Computed values

* MoVB4 [Immm]: r²SCAN volume 8.3 Å³ per atom
* L12 Fe3Ga [Pm-3m]: rMS-RPBEl volume 12.0 Å³ per atom [experiment: volume 12.45 Å³/atom (diffraction)]
* YVN2 [P63/mmc]: HSE06 volume 10.9 Å³ per atom
* Ge2BiSbSe5 [Cm], +0.5% uniaxial strain along [100]: PBEsol volume 25.9 Å³ per atom
* Sc2PBi [P6_3/mmc]: r2SCAN+SOC volume 22.6 Å³ per atom
* Sr6ZrO8 [Fm-3m], at 4 GPa: PBEsol volume 16.5 Å³ per atom
* K2AuSb [Cmcm]: PBEsol volume 32.8 Å³ per atom
* Nb5Mo3 [P4/mmm]: HSE06 volume 16.8 Å³ per atom
* RbNaPdC2 [P3m1]: HSE06 volume 23.5 Å³ per atom
* Rh2PdAuNi4Ge4 [I4mm]: PBEsol volume 13.2 Å³ per atom
* LaYCu2S4 [P-3m1], +0.75% biaxial strain in the (11-20) plane: PET-OMat-S+D3(BJ) (machine-learned potential) volume 26.9 Å³ per atom
* titanium orthosilicate [P6_3mc]: MACE-MPA-0 (machine-learned potential) volume 20.8 Å³ per atom
* Al2SnTe [I-42d]: PBEsol+D3 volume 29.4 Å³ per atom
* HgZnSi2P4 [I-4]: LDA volume 19.6 Å³ per atom
* BaCaSe6 [Amm2]: r²SCAN volume 31.4 Å³ per atom
* TeBr3 [Cm]: optB88-vdW volume 34.5 Å³ per atom
* TiNbCN [Pmma]: OFR2 volume 10.3 Å³ per atom
* AgAu2PS4 [I-42m]: r²SCAN volume 21.2 Å³ per atom
* Ba3OS2 [P-3m1]: HSE06 volume 28.4 Å³ per atom
* TaNb5N3 [Cm]: PET-OMat-S (machine-learned potential) volume 13.7 Å³ per atom
* La2Ni3Si [P-6m2]: r²SCAN volume 19.8 Å³ per atom
* Cu3Al [Imm2]: r²SCAN volume 12.1 Å³ per atom
* Ba4BiTe2Br [I4/mmm]: PBEsol volume 41.5 Å³ per atom
* Ge3Si [P-4m2], at 6 GPa: Tersoff (force field) volume 20.6 Å³ per atom
* GeSi3 [I-42d], -3% uniaxial strain along [100]: LDA volume 20.1 Å³ per atom
* CsKRb2Mg4Bi4 [I4mm]: vdW-DF2 volume 38.8 Å³ per atom
* VZrS3Se [Cm]: HSE06+D3(BJ) volume 19.8 Å³ per atom
* SnPtS2TeSe [C2/m], -2.4% uniaxial strain along [010]: r2SCAN+D3(BJ) volume 24.0 Å³ per atom
* V5Ru [Cmmm], -0.75% biaxial strain in the (100) plane: PET-OMAD-S (machine-learned potential) volume 12.8 Å³ per atom
* ScSnO2 [R-3m]: SOGGA volume 14.6 Å³ per atom
* In4Sb3P [Cm]: HISS volume 31.8 Å³ per atom
* NbMo2 [P4/mmm]: MS2 volume 16.2 Å³ per atom